DFT results

- Al₃PAs₂ (I-4m2): LDA incompressibility 79 GPa
- SrAgTeI (P4/nmm): PBEsol+D3(BJ) frequency of the lowest Γ-point optical mode (negative values denote imaginary frequencies) 21.66 1/cm
- Zr2NbSi2 (P4/mbm), -1.2% uniaxial strain along [110]: SG4 N(E) within ~0.2 eV of E_F 0.407 states/eV per atom, energy difference ΔE with respect to the unstrained lattice 2.282 meV/atom, σ (uniaxial, tension positive) -3.317 GPa
- GeBr₄ (C2/c), at 8 GPa: rVV10 mean atomic volume 25 Å³ per atom [experiment: GeBr4 (P21/c) at ambient pressure: volume 34.68 Å³/atom (93 K, diffraction)]
- RbLiIrF₆ (P312): SevenNet-0 (machine-learned potential) elastic stiffness c44 10.86 GPa, isotropic Poisson ratio (VRH) 0.332, longitudinal sound speed in the polycrystalline material 3.045 km/s, isotropic aggregate V_S 1.526 km/s, θ_D^el 197.6 K
- NbZrInC (P-3m1): SevenNet-l3i5 (machine-learned potential) (remark: without LO-TO splitting) highest-frequency Γ mode without LO–TO splitting 530 1/cm
- NaCaLuH6 (P-6), +0.8% biaxial strain in the (11-20) plane: HSE06 calculated energy gap 4.2 eV
- zinc-blende AlAs (F-43m): GW (G0W0@PBE) calculated minimum vertical band gap 2.969 eV [experiment: smallest direct gap 3.03 eV (zincblende, 300 K, excitonic gap, photoluminescence)]